{"formula": "InBN2", "sg": "P-4m2, No. 115", "case": "+1% (001) biaxial strain", "xc": "PBEsol", "G_H [GPa]": 112.1, "aggregate Young's modulus Y (VRH) [GPa]": 285.4, "second-order elastic constant C11 [GPa]": 374.5, "second-order elastic constant C12 [GPa]": 71.52, "second-order elastic constant C13 [GPa]": 151.1}
{"formula": "In3AlAs4", "sg": "P-4m2", "xc": "PBEsol", "G_H [GPa]": 28.62, "aggregate Young's modulus Y (VRH) [GPa]": 73.87, "second-order elastic constant C11 [GPa]": 103.2, "second-order elastic constant C12 [GPa]": 28.98, "second-order elastic constant C13 [GPa]": 45.76, "second-order elastic constant C33 [GPa]": 81.56}
{"formula": "ordered AuAl0.75Ga1.25", "sg": "P-43m, No. 215", "xc": "PET-OMAD-S (machine-learned potential)", "G_H [GPa]": 17.39, "aggregate Young's modulus Y (VRH) [GPa]": 49.07, "frequency of the highest optical mode at Γ in the computed cell [cm-1]": 257.1, "excess enthalpy over a mechanical mixture of Fm-3m AuGa2 and Fm-3m AuAl2 [meV atom⁻¹]": 1.931, "ν_H": 0.411, "longitudinal sound velocity v_l (polycrystalline) [km/s]": 3.538}
{"formula": "rock-salt lead monoselenide", "sg": "Fm-3m, No. 225", "measured": "shear modulus = 25.3 GPa (300 K, ultrasonic pulse-echo), Young's modulus = 65.2 GPa (300 K, ultrasonic pulse-echo), C11 = 123.7 GPa (300 K), C12 = 19.3 GPa (300 K), C44 = 15.53 GPa (cubic, single crystal, 298 K)", "xc": "PBEsol", "G_H [GPa]": 29.49, "aggregate Young's modulus Y (VRH) [GPa]": 74.78, "second-order elastic constant C11 [GPa]": 135.5, "second-order elastic constant C12 [GPa]": 12.86, "second-order elastic constant C44 [GPa]": 17.18, "frequency of the highest optical mode at Γ in the computed cell [cm-1]": 91.70}
{"formula": "LiF", "sg": "Fm-3m", "case": "at 5 GPa", "measured": "LiF (Fm-3m) at ambient pressure: shear modulus = 45.8 GPa (single crystal, geometric mean [C44(C11-C12)/2]^1/2 from single-crystal stiffnesses), Young's modulus = 112 GPa; LiF (NaCl type, Fm-3m) at ambient pressure: C12 = 47.67 GPa (single crystal, 298 K), C44 = 63.64 GPa (single crystal, 298 K, adiabatic); LiF (rock-salt, Fm-3m) at ambient pressure: C11 = 111 GPa (single crystal, 293 K)", "xc": "PBEsol", "G_H [GPa]": 64.62, "aggregate Young's modulus Y (VRH) [GPa]": 158.2, "second-order elastic constant C11 [GPa]": 177.3, "second-order elastic constant C12 [GPa]": 54.56, "second-order elastic constant C44 [GPa]": 66.87}
{"formula": "tetragonal germanium(IV) oxide", "case": "+1.5% (001) biaxial strain", "measured": "unstrained GeO2 (P42/mnm): C12 = 188.2 GPa (single crystal, ultrasonics); unstrained GeO2 (rutile structure, P42/mnm): shear modulus = 150.8 GPa (298 K, isotropic average), C11 = 337.2 GPa (298 K), C13 = 187.4 GPa (298 K); unstrained GeO2 (tetragonal, P42/mnm): Young's modulus = 378 GPa (isotropic average)", "xc": "PBEsol", "G_H [GPa]": 126.5, "aggregate Young's modulus Y (VRH) [GPa]": 313.1, "second-order elastic constant C11 [GPa]": 252.0, "second-order elastic constant C12 [GPa]": 129.5, "second-order elastic constant C13 [GPa]": 149.3}
{"formula": "ordered Hf0.75Ti0.25", "sg": "Pm-3m, No. 221", "xc": "PET-OMAD-S (machine-learned potential)", "G_H [GPa]": 21.38, "aggregate Young's modulus Y (VRH) [GPa]": 59.54, "frequency of the highest optical mode at Γ in the computed cell [cm-1]": 140.8, "alloy formation energy referenced to the Fm-3m phases of hafnium and titanium [meV atom⁻¹]": 20.10, "ν_H": 0.392}
{"formula": "molybdenum dihydride", "sg": "Fm-3m, No. 225", "xc": "PET-MAD-S 1.6 (machine-learned potential)", "G_H [GPa]": 112.8, "aggregate Young's modulus Y (VRH) [GPa]": 285.0, "second-order elastic constant C11 [GPa]": 356.5, "second-order elastic constant C12 [GPa]": 109.0, "second-order elastic constant C13 [GPa]": 135.9, "second-order elastic constant C33 [GPa]": 328.9}